Calculated properties

## Nb2B (space group P-3m1)
PBE results
mean atomic volume: 14.9 A^3/atom

## BeZn$_3$Te$_4$ (space group P$\bar{4}$3m, No. 215)
PBEsol results
mean atomic volume: 26.4 A^3/atom

## pyrite FeS2 (space group Pa-3), at 20 GPa
PBEsol results
mean atomic volume: 11.5 A^3/atom
experiment: FeS2 (Pa-3) at ambient pressure: volume 13.24 Å³/atom (diffraction)

## calcite lutetium orthoborate (space group R$\bar{3}$c, No. 167)
PBEsol results
mean atomic volume: 11.2 A^3/atom
experiment: volume 11.31 Å³/atom (diffraction)

## B1 caesium bromide
PET-OMAD-S (machine-learned potential) results
mean atomic volume: 46.4 A^3/atom

## CaF2-type nickel disilicide
GFN1-xTB (tight binding) results
mean atomic volume: 15.0 A^3/atom
experiment: volume 13.17 Å³/atom (diffraction)

## D022 tantalum trialuminide (space group I4/mmm, No. 139)
PBE results
mean atomic volume: 15.9 A^3/atom
experiment: volume 15.75 Å³/atom (293 K, diffraction)

## WC-type niobium mononitride, +1% uniaxial strain parallel to [11$\bar{2}$0]
CHGNet 0.3.0 (machine-learned potential) results
mean atomic volume: 11.1 A^3/atom
experiment: unstrained NbN (P-6m2): volume 10.44 Å³/atom (diffraction)